Relaxed structures from a DFT study of interstitial Co in Pb2ZrTiO6 (R3m)

They can include metastable forms and reference structures, such as a clean host or a free molecule. Learned potentials proposed many of the starting structures, and made any amorphous part.

A periodic cell (CoO78Pb26Ti13Zr13, charge +6, atomic moments summing to 1 μB), relaxed in r2SCAN with forces of up to 0.11 eV/Å left:
131
Lattice="11.4679 -3.3105 4.7477 8.6009 1.6552 -9.4954 2.867 8.2762 9.4954" pbc="T T T"
O 9.78 2.575 -7.561
Ti 8.563 1.624 -6.23
O 7.152 0.794 -5.28
O 10.049 0.968 -5.258
O 8.374 3.33 -5.307
O 12.984 0.674 -5.239
Pb 11.42 3.253 -4.809
Zr 17.132 -0.015 -3.869
Zr 8.61 4.965 -3.881
Zr 11.415 0.001 -3.847
O 12.845 -1.065 -2.85
O 18.588 -0.987 -2.857
O 17.358 1.758 -2.851
O 12.694 4.262 -2.886
O 15.546 -0.722 -2.842
O 11.622 1.748 -2.833
O 5.897 1.764 -2.789
O 9.976 3.921 -2.821
Pb 11.483 6.619 -2.467
Pb 14.296 1.648 -2.422
Pb 8.619 1.66 -2.448
Ti 14.319 -1.643 -1.507
Ti 5.778 3.317 -1.494
Ti 11.466 3.309 -1.495
Ti 17.199 3.306 -1.484
O 2.743 0.016 -0.59
O 14.138 0.02 -0.558
O 7.356 2.713 -0.599
O 12.978 2.661 -0.551
O 11.275 4.983 -0.561
O 12.917 7.374 -0.554
O 8.428 0.006 -0.504
O 10.136 2.365 -0.512
O 15.834 2.401 -0.522
O 18.687 2.633 -0.532
O 17.085 4.979 -0.537
O 10.069 7.612 -0.531
Pb 5.708 -0.137 -0.186
O 4.587 2.442 -0.235
Pb 17.266 -0.078 -0.059
Pb 11.482 0.025 -0.067
Pb 8.619 4.872 -0.146
Pb 14.299 4.905 -0.041
Zr 2.663 1.505 0.818
Zr 14.362 1.625 0.895
Zr 8.63 1.701 0.882
Zr 11.421 6.605 0.871
Zr 17.14 6.591 0.9
O 6.864 1.103 1.795
O 5.928 -1.516 1.892
O 11.659 -1.549 1.926
O 4.236 0.651 1.91
O 12.703 0.964 1.866
O 18.418 0.966 1.853
O 3.127 3.31 1.92
O 14.418 3.415 1.914
O 20.15 3.411 1.912
O 8.775 3.461 1.882
O 12.927 5.702 1.863
O 18.666 5.686 1.88
O 9.816 5.916 1.925
O 11.569 8.371 1.919
O 15.703 0.633 2.032
O 10.002 0.657 1.951
Pb 5.297 2.608 1.985
O 7.049 5.605 1.976
O 15.606 5.879 1.965
Pb 14.171 -1.699 2.223
Pb 17.27 3.188 2.177
Pb 8.515 -1.752 2.26
Pb 11.553 3.191 2.251
Pb 14.17 8.095 2.275
Pb 8.564 8.273 2.33
Co 5.748 4.931 3.029
Ti 11.382 -0.005 3.242
Ti 8.732 4.987 3.226
Ti 20.049 4.959 3.231
Ti 5.672 -0.141 3.28
Ti 14.289 4.932 3.254
O 5.493 1.688 4.097
O 7.037 4.181 4.057
O 4.444 4.318 4.137
O 7.23 -0.645 4.18
O 13.052 -0.623 4.184
O 11.353 1.66 4.197
O 17.126 1.712 4.151
O 12.861 4.097 4.165
O 18.679 4.082 4.203
O 8.47 6.64 4.203
O 14.125 6.64 4.196
O 19.947 6.659 4.178
O 10.128 -0.91 4.26
O 9.988 4.225 4.311
O 15.709 4.269 4.314
Pb 14.346 1.441 4.568
Pb 8.636 1.616 4.707
Pb 11.513 6.528 4.73
Pb 22.719 6.526 4.653
Pb 17.121 6.611 4.699
Pb 5.764 6.97 4.852
Zr 17.181 3.412 5.469
Zr 5.712 3.303 5.648
Zr 11.497 3.267 5.639
Zr 8.648 8.268 5.658
O 7.199 2.35 6.596
O 13.051 2.287 6.585
O 5.82 5.078 6.643
O 17.345 5.061 6.65
O 4.322 7.357 6.635
O 9.916 2.548 6.673
O 11.603 5.028 6.664
O 10.047 7.276 6.69
O 7.021 7.548 6.672
O 12.745 7.479 6.683
O 15.885 2.4 6.815
Pb 11.289 -0.113 7.009
Pb 8.684 4.9 7.028
Pb 14.287 5.078 7.059
Ti 14.202 1.689 7.99
Ti 5.715 6.555 8.018
Ti 11.439 6.646 8.037
O 13.014 0.699 8.988
O 14.188 3.287 8.954
O 10.068 5.702 8.958
O 15.829 5.683 8.975
O 7.192 5.931 8.994
O 12.957 5.915 8.96
O 18.622 5.886 8.998
Pb 11.368 3.327 9.433
Zr 14.261 4.972 10.373
O 12.734 4.227 11.422

A periodic cell (CoO78Pb26Ti13Zr13, charge -1), relaxed in r2SCAN:
131
Lattice="11.4679 -3.3105 4.7477 8.6009 1.6552 -9.4954 2.867 8.2762 9.4954" pbc="T T T"
O 9.992 2.264 -7.64
Ti 8.594 1.677 -6.24
O 9.99 0.747 -5.316
O 12.857 0.844 -5.302
O 15.751 0.753 -5.322
O 8.738 3.336 -5.342
O 7.121 0.966 -5.248
Pb 11.55 3.315 -4.809
Zr 17.191 -0.019 -3.854
Zr 8.644 4.967 -3.877
Zr 11.47 -0.015 -3.844
O 7.178 3.904 -2.962
O 15.718 -1.024 -2.878
O 18.759 -0.8 -2.853
O 17.104 1.741 -2.877
O 11.408 1.764 -2.883
O 10.201 4.201 -2.853
O 12.999 -0.826 -2.811
O 5.588 1.756 -2.756
O 12.903 3.997 -2.828
Pb 14.354 1.694 -2.466
Pb 11.582 6.566 -2.47
Pb 8.53 1.708 -2.45
Ti 14.318 -1.661 -1.511
Ti 11.5 3.282 -1.506
Ti 17.196 3.333 -1.492
Ti 5.719 3.429 -1.392
O 2.931 0.037 -0.603
O 8.572 0.024 -0.574
O 12.881 2.375 -0.581
O 10.033 2.515 -0.564
O 15.712 2.529 -0.588
O 11.608 4.945 -0.551
O 14.407 -0.048 -0.534
O 18.545 2.389 -0.542
O 7.183 2.535 -0.522
O 17.233 4.961 -0.547
O 9.958 7.349 -0.528
O 12.863 7.544 -0.543
O 4.332 2.65 -0.345
Pb 8.646 4.925 -0.107
Pb 14.311 4.982 -0.052
Pb 5.744 -0.02 -0.031
Pb 11.531 -0.049 -0.039
Pb 17.254 0.02 0.006
Zr 8.661 1.614 0.848
Zr 2.867 1.669 0.879
Zr 14.361 1.66 0.857
Zr 17.22 6.611 0.871
Zr 11.461 6.651 0.877
Co 4.152 4.034 1.011
O 14.213 3.44 1.811
O 7.355 5.817 1.828
O 11.516 -1.595 1.908
O 4.349 0.694 1.895
O 10.158 0.74 1.854
O 12.874 0.706 1.872
O 7.084 0.8 1.886
O 8.572 3.369 1.915
O 19.887 3.394 1.926
O 10.07 5.631 1.942
O 15.721 5.721 1.919
O 13.028 5.836 1.877
O 18.773 5.865 1.906
O 11.324 8.361 1.912
O 15.906 0.946 1.992
O 2.703 3.265 2.151
Pb 17.336 3.388 2.185
Pb 8.529 -1.745 2.308
Pb 14.15 -1.692 2.276
Pb 6.119 3.107 2.298
Pb 11.427 3.445 2.276
Pb 8.528 8.248 2.287
Pb 14.312 8.411 2.286
Ti 14.346 5.045 3.215
Ti 5.719 -0.052 3.273
Ti 11.411 -0.007 3.256
Ti 8.634 5.014 3.261
Ti 20.072 4.956 3.269
O 17.773 1.899 3.897
O 12.816 4.215 4.137
O 12.876 -0.851 4.206
O 10.008 -0.8 4.203
O 5.744 1.592 4.247
O 11.427 1.647 4.172
Pb 14.087 1.894 4.184
O 15.662 3.998 4.165
O 9.979 4.097 4.224
O 7.139 4.249 4.222
O 18.556 4.376 4.226
O 14.384 6.584 4.248
O 20.19 6.638 4.182
O 8.682 6.65 4.17
O 4.15 4.108 4.387
Pb 11.442 -3.293 4.726
Pb 8.655 1.643 4.742
Pb 17.214 6.461 4.715
Pb 5.763 6.625 4.685
Pb 11.449 6.685 4.723
Zr 17.176 3.114 5.526
Zr 5.753 3.325 5.628
Zr 11.477 3.341 5.641
Zr 8.571 8.35 5.656
O 7.294 2.476 6.625
O 13.025 2.468 6.553
O 17.026 4.974 6.591
O 7.132 7.264 6.604
O 10.107 7.445 6.609
O 12.809 7.377 6.647
O 4.45 7.473 6.608
O 10.005 2.345 6.651
O 5.62 5.035 6.7
O 11.39 5.067 6.668
O 15.755 2.36 6.784
Pb 14.479 4.86 7.013
Pb 8.643 5.081 7.044
Pb 11.486 0.094 7.059
Ti 14.385 1.586 7.963
Ti 5.743 6.632 8.004
Ti 11.496 6.625 8.006
O 14.298 3.359 8.915
O 18.566 5.663 8.92
O 15.737 5.825 8.941
O 9.968 5.878 8.91
O 12.739 1.033 8.965
O 7.14 5.795 8.963
O 12.84 5.82 9.017
Pb 11.612 3.255 9.404
Zr 14.321 4.927 10.361
O 12.859 3.981 11.385
O 8.634 6.724 11.367

A periodic cell (CoO78Pb26Ti13Zr13, atomic moments summing to 1.1 μB), relaxed in r2SCAN:
131
Lattice="11.4679 -3.3105 4.7477 8.6009 1.6552 -9.4954 2.867 8.2762 9.4954" pbc="T T T"
O 9.951 2.473 -7.594
Ti 8.612 1.615 -6.242
O 7.198 0.79 -5.32
O 12.929 0.815 -5.306
O 10.065 0.862 -5.29
O 15.816 0.865 -5.317
O 8.543 3.299 -5.304
Pb 11.54 3.239 -4.777
Zr 11.502 -0.035 -3.86
Zr 17.214 -0.014 -3.859
Zr 8.687 4.924 -3.873
O 12.995 -0.962 -2.882
O 18.736 -0.893 -2.869
O 15.681 -0.835 -2.856
O 11.579 1.724 -2.857
O 5.844 1.76 -2.897
O 17.274 1.752 -2.877
O 12.818 4.115 -2.862
O 7.063 4.186 -2.874
O 10.127 3.998 -2.849
Pb 8.61 1.607 -2.431
Pb 14.347 1.63 -2.436
Pb 11.518 6.612 -2.434
Ti 14.354 -1.679 -1.506
Ti 5.74 3.304 -1.504
Ti 11.494 3.3 -1.483
Ti 17.214 3.311 -1.522
O 8.6 -0.015 -0.556
O 14.295 -0.022 -0.565
O 4.368 2.366 -0.564
O 15.814 2.444 -0.55
O 7.229 2.473 -0.598
O 12.955 2.509 -0.56
O 18.666 2.497 -0.573
O 11.449 4.959 -0.568
O 17.166 4.958 -0.564
O 12.946 7.392 -0.573
O 2.832 -0.013 -0.547
O 10.108 2.41 -0.546
O 10.096 7.496 -0.548
Pb 5.76 0.047 -0.045
Pb 11.486 0.032 -0.048
Pb 17.296 -0.018 -0.042
Pb 8.582 4.98 -0.034
Pb 14.375 5.008 -0.042
Zr 2.893 1.617 0.902
Zr 14.349 1.639 0.86
Zr 8.612 1.661 0.874
Zr 11.485 6.614 0.886
O 11.545 -1.554 1.879
O 4.393 0.736 1.889
O 10.105 0.734 1.893
O 15.813 0.698 1.943
O 7.071 0.819 1.874
O 12.794 0.815 1.853
O 2.95 3.387 1.921
O 8.621 3.416 1.863
O 14.338 3.389 1.937
O 20.192 3.404 1.872
Pb 17.629 3.487 1.869
O 13.009 5.724 1.858
O 15.714 5.747 1.878
O 7.279 5.762 1.865
O 9.97 5.753 1.894
O 18.767 5.78 1.883
O 11.56 8.374 1.887
Pb 8.581 -1.677 2.304
Pb 14.356 -1.656 2.326
Pb 5.741 3.323 2.304
Pb 11.499 3.334 2.318
Pb 8.517 8.21 2.294
Pb 14.346 8.242 2.327
Ti 11.437 -0.026 3.218
Co 15.741 2.439 3.151
Ti 14.353 4.942 3.248
Ti 8.603 4.962 3.238
Ti 5.754 -0.005 3.258
Ti 20.128 4.979 3.267
O 18.687 4.102 4.131
O 10.075 -0.876 4.182
O 12.958 -0.783 4.175
O 11.485 1.646 4.184
O 5.708 1.654 4.184
O 7.178 4.112 4.166
O 10.032 4.136 4.177
O 4.328 4.165 4.217
O 12.875 4.168 4.184
O 8.57 6.612 4.186
O 14.3 6.645 4.155
O 20.068 6.62 4.202
O 17.232 1.553 4.309
O 15.744 4.226 4.299
Pb 8.593 1.655 4.702
Pb 5.769 6.613 4.705
Pb 11.517 6.618 4.713
Pb 17.238 6.556 4.712
Pb 14.015 1.476 4.755
Zr 5.748 3.308 5.632
Zr 11.448 3.332 5.634
Zr 17.163 3.265 5.57
Zr 8.627 8.269 5.624
O 7.242 2.37 6.621
O 9.921 2.472 6.621
O 17.337 5.049 6.603
O 5.803 5.056 6.637
O 11.488 5.073 6.631
O 4.399 7.357 6.634
O 7.095 7.428 6.648
O 10.126 7.38 6.633
O 12.817 7.418 6.633
O 12.95 2.442 6.688
O 15.697 2.511 6.735
Pb 14.391 4.862 7.042
Pb 11.438 -0.047 7.078
Pb 8.621 4.995 7.066
Ti 14.371 1.631 8.011
Ti 5.749 6.621 8
Ti 11.5 6.613 8.003
O 12.931 0.774 8.931
O 15.809 5.705 8.902
O 7.192 5.807 8.943
O 10.053 5.771 8.918
O 12.912 5.777 8.945
O 18.666 5.799 8.927
O 14.273 3.285 8.98
Pb 11.627 3.342 9.413
Pb 2.883 8.27 9.482
Zr 8.627 5.004 10.367
Zr 14.38 4.973 10.378
O 12.841 4.135 11.392
O 8.664 6.724 11.391

A periodic cell (CoO36Pb12Ti6Zr6, charge +3, atomic moments summing to 2 μB), relaxed in r2SCAN with forces of up to 0.11 eV/Å left:
61
Lattice="5.7339 -6.621 -4.7477 -2.867 8.2762 -4.7477 5.7339 6.621 4.7477" pbc="T T T"
O 4.242 2.324 -7.645
Ti 2.893 1.779 -6.257
O 4.368 0.878 -5.339
O 2.961 3.348 -5.264
O 7.152 5.681 -5.285
O 1.435 5.848 -5.279
O 5.775 -1.728 -5.179
O 4.358 5.923 -5.11
Pb 5.701 3.624 -4.877
Zr 5.705 0.083 -4.001
Co 4.324 7.446 -4.023
Zr 2.744 4.948 -3.938
Zr 8.615 5.014 -3.928
O 7.264 -0.9 -2.851
O 7.134 4.027 -2.879
O 3.053 6.735 -2.884
O 4.262 8.959 -2.929
O 4.366 -0.84 -2.757
O 0.172 1.775 -2.85
O 4.395 4.095 -2.801
O 8.538 6.656 -2.766
O 7.253 9.079 -2.806
O 5.827 1.667 -2.692
O 1.427 4.177 -2.675
O 1.446 9.05 -2.748
Pb 5.507 -3.078 -2.59
Pb 2.567 1.695 -2.608
Pb -0.082 6.871 -2.6
Pb 8.39 1.876 -2.531
Pb 6.137 6.602 -2.291
Ti 8.583 -1.612 -1.71
Ti 5.652 3.385 -1.555
Ti 2.757 -1.655 -1.523
Ti -0.085 3.349 -1.526
Ti 2.84 8.298 -1.542
Pb 5.253 0.243 -0.749
O 2.939 0.052 -0.56
O 1.553 7.317 -0.58
O 3.003 9.929 -0.599
O 10.128 2.359 -0.51
O 1.476 2.523 -0.533
O 7.286 2.618 -0.545
O 5.892 5.016 -0.521
O 7.27 7.479 -0.466
O 4.397 7.568 -0.498
O 4.333 12.493 -0.468
O 8.494 -0.093 -0.371
O 4.416 2.505 -0.42
Pb 2.564 4.933 -0.392
Pb 5.547 9.805 -0.161
Pb 11.352 0.097 -0.083
Pb 8.453 5.041 -0.113
Zr 8.594 1.766 0.828
Zr 2.805 1.704 0.854
Zr 5.63 6.631 0.903
O 8.694 3.449 1.939
O 7.307 5.811 1.9
O 4.36 10.621 1.918
O 2.899 3.374 2.011
O 4.296 5.779 2.106
Pb 5.502 3.269 2.226

A periodic cell (CoO78Pb26Ti13Zr13, charge +3, atomic moments summing to 1.9 μB), relaxed in r2SCAN:
131
Lattice="11.4679 -3.3105 4.7477 8.6009 1.6552 -9.4954 2.867 8.2762 9.4954" pbc="T T T"
O 9.961 2.427 -7.603
Ti 8.541 1.635 -6.26
O 7.181 0.816 -5.282
O 12.93 0.845 -5.253
O 10.079 0.861 -5.319
O 15.812 0.879 -5.29
O 8.643 3.295 -5.312
Pb 11.341 3.244 -4.864
Zr 11.42 -0.038 -3.896
Zr 17.143 -0.005 -3.86
Zr 8.599 4.924 -3.914
O 12.985 -0.909 -2.863
O 18.731 -0.878 -2.861
O 5.819 1.731 -2.857
O 11.553 1.737 -2.885
O 10.14 4.038 -2.89
O 7.05 4.144 -2.853
O 15.71 -0.946 -2.84
O 17.233 1.721 -2.788
O 12.926 4.047 -2.772
Pb 14.086 1.753 -2.558
Pb 8.468 1.581 -2.457
Pb 11.236 6.775 -2.533
Ti 17.249 3.274 -1.672
Ti 14.29 -1.625 -1.524
Ti 5.673 3.25 -1.51
Ti 11.372 3.256 -1.528
Pb 13.839 5.221 -0.74
O 2.849 -0.007 -0.557
O 8.583 -0.034 -0.579
O 14.38 -0.013 -0.551
O 7.152 2.436 -0.562
O 10.028 2.429 -0.563
O 12.859 2.408 -0.574
O 18.659 2.468 -0.582
O 11.506 4.93 -0.563
O 12.934 7.387 -0.566
O 10.051 7.45 -0.57
O 4.331 2.422 -0.53
O 15.802 2.606 -0.398
O 17.082 4.859 -0.409
Pb 11.342 0.003 -0.054
Pb 5.654 0.067 -0.055
Pb 17.125 0.018 -0.039
Pb 8.565 4.983 0.001
Co 15.785 4.114 0.701
Zr 14.25 1.592 0.836
Zr 2.823 1.675 0.871
Zr 8.552 1.661 0.872
Zr 11.439 6.641 0.899
O 14.485 3.406 1.824
O 15.742 5.6 1.807
O 11.534 -1.588 1.908
O 7.113 0.707 1.889
O 10.078 0.693 1.875
O 15.796 0.676 1.886
O 4.387 0.77 1.886
O 12.809 0.758 1.918
O 2.922 3.391 1.911
O 8.658 3.366 1.925
O 20.054 3.359 1.897
O 7.243 5.709 1.902
O 9.955 5.697 1.863
O 12.95 5.737 1.935
O 18.754 5.757 1.892
O 11.54 8.376 1.901
Pb 5.55 3.388 2.218
Pb 14.171 8.314 2.248
Pb 8.514 -1.53 2.298
Pb 14.156 -1.537 2.265
Pb 11.363 3.426 2.269
Pb 8.433 8.319 2.264
Pb 17.558 3.093 2.436
Ti 5.668 -0.014 3.238
Ti 8.557 4.982 3.249
Ti 14.303 4.967 3.224
Ti 11.403 0.03 3.275
Ti 20.062 5.04 3.253
O 14.418 6.619 4.144
O 10.052 -0.879 4.211
O 12.901 -0.81 4.196
O 5.8 1.647 4.179
O 11.421 1.647 4.208
O 17.228 1.611 4.21
O 12.961 4.045 4.152
O 4.312 4.146 4.18
O 7.235 4.107 4.244
O 18.692 4.084 4.222
O 10.096 4.197 4.172
O 15.776 4.162 4.234
O 8.628 6.611 4.189
O 20.089 6.607 4.227
Pb 8.363 1.66 4.542
Pb 5.63 6.774 4.609
Pb 11.395 -3.235 4.69
Pb 14.263 1.733 4.664
Pb 11.356 6.593 4.68
Pb 17.089 6.568 4.673
Zr 5.696 3.328 5.529
Zr 11.412 3.298 5.606
Zr 17.143 3.321 5.632
Zr 8.562 8.283 5.594
O 7.247 2.366 6.598
O 12.994 2.429 6.607
O 15.698 2.391 6.648
O 11.588 5.053 6.604
O 4.384 7.332 6.604
O 7.091 7.309 6.607
O 10.083 7.334 6.625
O 12.808 7.41 6.641
O 9.953 2.505 6.745
O 17.267 5.033 6.665
O 5.798 4.934 6.765
Pb 11.413 -0.034 7.04
Pb 14.184 4.955 7.019
Pb 8.409 5.104 6.965
Ti 14.284 1.667 7.985
Ti 11.433 6.597 7.978
Ti 5.721 6.699 7.969
O 12.912 0.814 8.946
O 14.331 3.299 8.929
O 10.065 5.684 8.922
O 12.919 5.801 8.94
O 18.627 5.758 8.942
O 7.209 5.861 8.938
O 15.822 5.73 8.968
Pb 11.395 3.305 9.439
Zr 8.627 5.039 10.345
Zr 14.308 4.987 10.357
O 12.861 3.991 11.387
O 8.619 6.682 11.454

A periodic cell (CoO78Pb26Ti13Zr13, charge +1, atomic moments summing to 2 μB), relaxed in r2SCAN:
131
Lattice="11.4679 -3.3105 4.7477 8.6009 1.6552 -9.4954 2.867 8.2762 9.4954" pbc="T T T"
O 9.972 2.419 -7.622
Ti 8.618 1.671 -6.238
O 10.041 0.843 -5.31
O 15.763 0.813 -5.308
O 7.163 0.88 -5.307
O 12.895 0.875 -5.325
O 8.634 3.331 -5.326
Pb 11.437 3.324 -4.784
Zr 11.483 -0.003 -3.883
Zr 17.222 0.016 -3.867
Zr 8.591 4.982 -3.894
O 12.995 -0.857 -2.867
O 15.693 -0.85 -2.866
O 18.757 -0.824 -2.876
O 5.673 1.739 -2.869
O 11.431 1.764 -2.865
O 17.191 1.771 -2.873
O 7.09 4.051 -2.868
O 12.805 4.091 -2.878
O 10.08 4.094 -2.845
Pb 8.695 1.706 -2.457
Pb 11.676 6.711 -2.518
Pb 14.422 1.61 -2.443
Ti 14.361 -1.657 -1.501
Ti 5.72 3.311 -1.55
Ti 11.542 3.277 -1.536
Ti 17.209 3.327 -1.506
O 2.929 0.007 -0.587
O 8.66 0.005 -0.575
O 14.372 0.01 -0.571
O 4.262 2.519 -0.602
O 10.04 2.519 -0.571
O 12.914 2.48 -0.566
O 15.771 2.504 -0.57
O 18.637 2.476 -0.588
O 11.444 4.991 -0.6
O 17.223 4.973 -0.561
O 10.013 7.407 -0.573
O 12.908 7.492 -0.582
O 7.122 2.406 -0.546
Pb 9.113 5.225 -0.446
Pb 17.206 -0.015 -0.051
Pb 5.779 0.056 -0.051
Pb 11.484 0.001 -0.035
Pb 14.43 4.964 -0.033
Co 7.06 4.077 0.66
Zr 2.833 1.64 0.824
Zr 8.626 1.68 0.872
Zr 14.348 1.672 0.887
Zr 11.57 6.684 0.894
O 10.018 5.716 1.794
O 11.44 -1.553 1.882
O 7.152 0.679 1.869
O 12.851 0.744 1.879
O 10.141 0.781 1.866
O 15.861 0.777 1.862
O 4.443 0.894 1.86
O 2.953 3.399 1.873
O 14.353 3.42 1.884
O 20.006 3.39 1.914
O 15.729 5.729 1.863
O 7.259 5.781 1.935
O 13.035 5.765 1.881
O 18.739 5.769 1.877
O 11.436 8.402 1.894
O 8.591 3.382 1.958
Pb 14.37 -1.604 2.271
Pb 8.68 -1.545 2.281
Pb 11.436 3.436 2.29
Pb 17.27 3.401 2.296
Pb 8.664 8.234 2.296
Pb 14.4 8.283 2.327
Pb 5.369 3.141 2.381
Ti 5.774 -0.027 3.242
Ti 11.484 0.048 3.241
Ti 8.564 4.953 3.218
Ti 20.076 5.036 3.227
Ti 14.368 4.964 3.251
O 8.688 6.654 4.136
O 10.023 -0.789 4.167
O 12.878 -0.839 4.189
O 5.751 1.668 4.17
O 11.467 1.674 4.17
O 17.15 1.674 4.19
O 4.279 4.119 4.18
O 10.072 4.163 4.159
O 12.924 4.164 4.185
O 15.785 4.16 4.19
O 18.624 4.199 4.176
O 14.385 6.648 4.161
O 20.126 6.64 4.186
O 7.218 4.216 4.292
Pb 11.455 -3.254 4.707
Pb 8.638 1.696 4.692
Pb 14.404 1.675 4.693
Pb 5.778 6.616 4.677
Pb 11.454 6.601 4.708
Pb 17.217 6.614 4.717
Zr 5.768 3.307 5.626
Zr 11.487 3.32 5.607
Zr 17.228 3.327 5.629
Zr 8.626 8.272 5.61
O 7.255 2.442 6.646
O 9.951 2.449 6.609
O 12.978 2.399 6.628
O 15.659 2.487 6.623
O 5.649 5.051 6.636
O 11.464 5.061 6.625
O 17.198 5.088 6.624
O 7.105 7.334 6.587
O 4.397 7.4 6.617
O 10.133 7.398 6.626
O 12.841 7.386 6.618
Pb 11.447 0.026 7.046
Pb 8.672 4.979 7.032
Pb 14.379 5.018 7.047
Ti 14.294 1.715 7.984
Ti 5.787 6.639 7.978
Ti 11.494 6.644 7.989
O 12.892 0.848 8.926
O 14.341 3.315 8.939
O 7.175 5.768 8.909
O 10.05 5.814 8.931
O 12.909 5.776 8.922
O 15.771 5.811 8.926
O 18.636 5.775 8.923
Pb 11.49 3.347 9.45
Zr 8.627 5.003 10.36
Zr 14.353 4.989 10.373
O 12.835 4.059 11.366
O 8.514 6.742 11.379

A periodic cell (CoO78Pb26Ti13Zr13, charge +2, atomic moments summing to 1 μB), relaxed in r2SCAN:
131
Lattice="11.4679 -3.3105 4.7477 8.6009 1.6552 -9.4954 2.867 8.2762 9.4954" pbc="T T T"
O 9.999 2.435 -7.624
Ti 8.663 1.682 -6.247
O 10.074 0.841 -5.314
O 15.793 0.819 -5.308
O 7.199 0.868 -5.322
O 12.931 0.869 -5.332
O 8.648 3.333 -5.326
Pb 11.512 3.339 -4.787
Zr 11.538 0.006 -3.889
Zr 17.267 0.039 -3.872
Zr 8.638 4.989 -3.91
O 13.037 -0.861 -2.869
O 15.735 -0.837 -2.868
O 18.773 -0.843 -2.876
O 11.464 1.777 -2.876
O 17.237 1.784 -2.87
O 7.122 4.081 -2.883
O 12.843 4.107 -2.884
O 5.774 1.744 -2.841
O 10.114 4.107 -2.839
Pb 8.79 1.719 -2.487
Pb 11.741 6.717 -2.53
Pb 14.474 1.638 -2.445
Ti 5.731 3.301 -1.588
Ti 14.4 -1.637 -1.49
Ti 11.591 3.291 -1.538
Ti 17.247 3.342 -1.508
O 2.938 0.017 -0.587
O 8.624 0.044 -0.604
O 14.394 0.029 -0.57
O 4.307 2.505 -0.61
O 10.09 2.515 -0.582
O 12.96 2.493 -0.571
O 15.818 2.504 -0.567
O 18.678 2.496 -0.59
O 11.491 4.997 -0.598
O 17.255 4.985 -0.563
O 10.053 7.429 -0.575
O 12.948 7.491 -0.581
O 7.158 2.554 -0.467
Pb 9.159 5.24 -0.53
Pb 17.276 0.013 -0.074
Pb 11.571 0.008 -0.046
Pb 5.811 0.055 -0.047
Pb 14.456 4.984 -0.045
Co 7.148 4.119 0.68
Zr 2.873 1.653 0.827
Zr 8.682 1.654 0.851
Zr 14.398 1.687 0.885
Zr 11.584 6.683 0.896
O 7.257 5.665 1.836
O 10.039 5.72 1.805
O 11.489 -1.536 1.877
O 7.182 0.702 1.871
O 10.174 0.801 1.876
O 12.887 0.761 1.869
O 15.907 0.795 1.89
O 4.467 0.885 1.858
O 2.981 3.41 1.872
O 8.514 3.42 1.857
O 14.36 3.435 1.872
O 20.044 3.394 1.918
O 15.761 5.733 1.866
O 18.755 5.749 1.872
O 13.062 5.77 1.879
O 11.48 8.409 1.886
Pb 8.713 -1.551 2.287
Pb 14.363 -1.618 2.276
Pb 11.538 3.449 2.271
Pb 17.372 3.437 2.27
Pb 8.713 8.324 2.285
Pb 14.426 8.292 2.317
Pb 5.406 3.152 2.382
Ti 5.811 -0.019 3.234
Ti 11.523 0.058 3.241
Ti 8.621 4.979 3.21
Ti 14.41 4.974 3.241
Ti 20.12 5.05 3.225
O 10.07 4.127 4.124
O 8.633 6.662 4.098
O 10.063 -0.781 4.164
O 12.925 -0.826 4.18
O 5.755 1.673 4.174
O 11.516 1.677 4.175
O 4.304 4.147 4.187
O 15.814 4.123 4.176
O 12.948 4.168 4.165
O 18.661 4.209 4.171
O 14.41 6.642 4.168
O 20.144 6.654 4.179
O 17.288 1.611 4.267
O 7.241 4.209 4.263
Pb 11.505 -3.261 4.702
Pb 8.687 1.718 4.685
Pb 14.404 1.69 4.702
Pb 5.821 6.624 4.677
Pb 11.531 6.65 4.702
Pb 17.285 6.657 4.714
Zr 5.822 3.322 5.616
Zr 11.52 3.339 5.597
Zr 17.236 3.368 5.616
Zr 8.659 8.287 5.606
O 7.289 2.444 6.645
O 13.005 2.404 6.61
O 9.986 2.467 6.602
O 15.688 2.505 6.624
O 5.691 5.066 6.632
O 11.523 5.077 6.618
O 17.268 5.085 6.647
O 4.419 7.406 6.617
O 7.132 7.363 6.586
O 10.152 7.367 6.594
O 12.861 7.429 6.607
Pb 11.501 0.057 7.035
Pb 8.703 4.995 7.031
Pb 14.398 5.035 7.053
Ti 14.339 1.73 7.981
Ti 5.818 6.65 7.982
Ti 11.517 6.654 7.979
O 12.923 0.863 8.91
O 14.346 3.341 8.927
O 7.214 5.79 8.909
O 10.087 5.82 8.926
O 12.942 5.822 8.918
O 15.807 5.828 8.929
O 18.688 5.828 8.938
Pb 11.532 3.355 9.439
Zr 8.657 5.009 10.354
Zr 14.383 5.001 10.37
O 12.851 4.092 11.36
O 8.567 6.749 11.373
